DFT results

Task: estimate the r²SCAN result for the (010) surface plane of Ta2NbTe6 (tantalum niobium telluride) [C2/m] (7.2 Å film).
Answer: calculated band gap 0.00 eV

Task: estimate the HSE result for CCsN(010) surface [Amm2] (17.2 Å film).
Answer: calculated band gap 5.81 eV

Task: estimate the HSE06@PBE result for a two-dimensional crystal of BiS3Sb [Cm] (2 layers).
Answer: calculated band gap 1.43 eV

Task: estimate the GGA-PBEsol result for the (010) surface plane of ScInN2 (scandium indium nitride) [C2/m] (4.8 Å film).
Answer: work function 4.14 eV

Task: estimate the DFT-LDA result for rock-salt PbS(001) surface (18.0 Å film).
Answer: ionization potential 4.78 eV
Experiment gives PbS (Fm-3m) an ionisation energy of 5 eV (photoemission threshold).

Q: What does SevenNet-l3i5 (machine-learned potential) give for InGaO3 [Cm]?
A: The volume is 12.5 Å³ per atom.
As measured, InGaO3 (P63/mmc) has a volume of 11.42 Å³/atom (diffraction).

Task: estimate the GGA-PBE result for neutral interstitial N in GeN4Si2 [P2_1/m] (28-atom cell).
Answer: net spin moment of the cell 1 μB and largest spin moment on one atom 0.879 μB

Task: estimate the GGA-PBEsol result for a sheet of SnGeTe2Se2.
Answer: formation energy -0.05 eV per atom

Task: estimate the GGA-PBEsol result for the (001) surface of W3Mo2 [C2/m] (5.0 Å film).
Answer: density of states within about 0.2 eV of the Fermi level 0.982 states/eV per atom

Q: What does GGA-PBEsol give for the (010) surface of Pt2Mo-type VNi2 [Immm] (3.5 Å film)?
A: The work function is 4.71 eV.

Q: What does r²SCAN give for the (100) surface plane of KLaTiO4 (potassium lanthanum titanium oxide) [P4/nmm] (7.6 Å film)?
A: The calculated smallest direct gap is 3.424 eV.
Experimentally, bulk KLaTiO4 (P4/nmm) has a band gap of 4.09 eV (powder).

Task: estimate the PET-OMAD-S+D3(BJ) (machine-learned potential) result for Ga2SeTe [R3m].
Answer: formation energy -0.36 eV per atom

Q: What does r²SCAN give for WC-type MoN(11-20) surface [P-6m2] (7.1 Å film)?
A: The density of states within about 0.2 eV of the Fermi level is 0.601 states/eV per atom.

Q: What does GGA-PBE give for a two-dimensional crystal of CrSe2 (chromium selenide)?
A: The work function is 5.52 eV.

Q: What does r²SCAN give for Li7Au2N3 (lithium gold nitride) [R-3m] (remark: doubtful: it includes the strain energy of another functional's geometry)?
A: The formation energy is -0.34 eV per atom.

Q: What does DFT-LDA give for I at the Se position (site 2 of 3) in SSe3Ti2 [P3m1] (1 in 12)?
A: The density of states within about 0.4 eV of the Fermi level is 0.342 states/eV per atom.

Q: What does GGA-PBEsol give for BaFLiTe(100) surface [P4/nmm] (6.7 Å film)?
A: The surface energy is 0.62 J/m².

Q: What does GGA-PBE give for GePt2Si(010) surface [Pmc2_1] (12.2 Å film)?
A: The surface energy is 1.60 J/m².

Q: What does HSE give for zinc-blende HgS(110) surface (8.3 Å film)?
A: The calculated band gap is 1.56 eV.
Measurements on HgS (F-43m) find an optical gap of 0.54 eV (film, absorption edge from transmission and reflection).

Task: estimate the r²SCAN result for I at the Se position (site 2 of 3) in a sheet of Mo2S5Se3W2 (16.7% I) (remark: doubtful).
Answer: ionization potential 4.23 eV

Q: What does PET-OMAD-S (machine-learned potential) give for TaNbMoWAs8 [Cm]?
A: The volume is 17.2 Å³ per atom.

Task: estimate the vdW-DF-cx result for Ge at the Sb position in Al3InSb4 (aluminum indium antimonide) [P-43m] (25% Ge).
Answer: calculated widest gap near the Fermi level 0.730 eV and calculated gap between filled and empty levels 0.000 eV

Q: What does rVV10 give for a two-dimensional crystal of 2H-S2Ta [P6_3/mmc] (1 layer)?
A: The formation energy is -1.06 eV per atom.

Task: estimate the GGA-PBEsol result for a (111)-oriented slab of CaF2 (calcium fluoride) (about 13 Å thick).
Answer: electron affinity 1.43 eV

Q: What does GLLB-SC give for a sheet of ZrSSe [C2/m] (1 layer) (remark: doubtful: the k-points may have missed a band edge, or a crossing of bands)?
A: The mean electron effective mass is 0.49 electron masses.

Q: What does MACE-MPA-0+D3(BJ) (machine-learned potential) give for Br4Hf2N4TiZr [Fmm2]?
A: The formation energy is -1.78 eV per atom.

Task: estimate the HSE06@PBE result for the (001) surface plane of ZnWO4 (zinc tungsten oxide) [P2/c] (5.0 Å film).
Answer: calculated smallest direct gap 5.711 eV

Task: estimate the optB86b-vdW result for the (100) surface of Pb2SnSe3 [I4/mmm] (8.6 Å film).
Answer: ionization potential 4.74 eV

Task: estimate the GGA-PBE result for the (11-20) surface of CdZnSeTe [R3m] (8.4 Å film).
Answer: ionization potential 5.34 eV

Task: estimate the r²SCAN result for the (110) surface plane of Ir4ZnAlB4 (iridium zinc aluminum boride) [C2/m] (11.3 Å film).
Answer: density of states within about 0.2 eV of the Fermi level 0.460 states/eV per atom

Q: What does GGA-PBE give for a neutral Zr interstitial in HfZrO4 [Pc] (24-atom cell, from the pure elements)?
A: The formation energy is 4.68 eV.

Q: What does r²SCAN give for intermetallic NiFe(001) surface [Pmma] (4.3 Å film)?
A: The calculated band gap is 0.00 eV.